{"formula": "NaZnCO3F", "sg": "P-6m2", "case": "under an applied pressure of 4 GPa", "xc": "LDA", "electron band mass [mₑ]": 0.43}
{"formula": "ordered PbHf0.5Zr0.5O3", "sg": "P4/mmm", "xc": "SevenNet-l3i5 (machine-learned potential)", "GH [GPa]": 77.57, "Young's modulus E in the Hill approximation [GPa]": 200.2, "C11 [GPa]": 257.3, "C12 [GPa]": 133.0, "C13 [GPa]": 87.40, "C33 [GPa]": 302.6}
{"formula": "In2AlAs2Sb", "sg": "Imm2", "xc": "r²SCAN", "longest Al bond length in the first coordination shell [Å]": 2.655}
{"formula": "low-temperature GeS2", "sg": "Fdd2", "xc": "PET-OMAD-S (machine-learned potential)", "remark": "doubtful: it includes the strain energy of another functional's geometry", "formation energy [eV/atom]": -0.34, "measured": "GeS2 (phase not stated): formation enthalpy = -0.4332 eV/atom (298 K)"}
{"formula": "GaPSe3", "sg": "R-3", "xc": "LDA", "remark": "without LO-TO splitting", "highest optical phonon frequency at Γ [cm⁻¹]": 447}
{"formula": "Sr3O2Se", "sg": "P-3m1", "xc": "GGA-PBEsol", "θD from the mean sound velocity [K]": 350.3}
{"formula": "YIn5N6", "sg": "P-3m1", "xc": "LDA", "formation energy [eV/atom]": -0.55}
{"formula": "ScTaMgAs", "sg": "Pmmn", "xc": "GGA-PBEsol", "formation energy [eV/atom]": -0.10}
{"formula": "rutile-type ZrO2", "sg": "P42/mnm", "xc": "r²SCAN", "remark": "doubtful", "electron band mass [mₑ]": 0.80}
{"formula": "ordered Mg0.75Zn0.25Te", "sg": "P-43m", "xc": "LDA", "volume [A^3/atom]": 31.1}
{"formula": "vacancy-ordered double perovskite Cs2SnCl6", "sg": "Fm-3m", "case": "-2% biaxial strain in the (110) plane", "xc": "GGA-PBE", "electron band mass [mₑ]": 0.66}
{"formula": "PdNiTe2Se2", "sg": "P2/m", "xc": "PET-OMat-S (machine-learned potential)", "lowest zone-center optical phonon frequency (negative if imaginary) [cm⁻¹]": 65.86}
{"formula": "Li2CdNb2O7", "sg": "I4/mmm", "xc": "GGA-PBE", "D_calc [g/cm^3]": 4.927, "mean distance to the closest neighbouring atom [Å]": 2.036, "a-axis lattice constant [Å]": 3.954, "lattice parameter c [Å]": 18.29, "mean distance between the cadmium site and the 12 closest atoms [Å]": 2.750}
{"formula": "hexagonal CdTe", "case": "under an applied pressure of 1 GPa", "xc": "GGA-PBE", "calculated energy band gap [eV]": 0.69, "measured": "CdTe (P63mc): band gap = 1.47 eV (film, UV-Vis absorption)"}
{"formula": "Ti3TaCo12", "sg": "R-3m", "xc": "optB86b-vdW", "remark": "doubtful: it includes the strain energy of another functional's geometry", "formation energy [eV/atom]": -0.27}
{"formula": "ferberite (FeWO4)", "case": "uniaxial strain ∥ [001]: +2%, transverse dimensions constant", "xc": "GGA-PBEsol", "electronic DOS in a window of about ±0.4 eV centered on the Fermi energy [states/eV per atom]": 0.475, "spin polarisation of the electronic states near the Fermi level [%]": -99.74, "highest spin moment of any atom [Bohr magnetons]": 3.555, "strain energy per atom [meV/atom]": 3.624, "uniaxial stress (tension positive) [GPa]": 5.700, "measured": "unstrained FeWO4 (P2/c): ordered moment = 4.75 μB (for Fe, 30 K, neutron powder diffraction)"}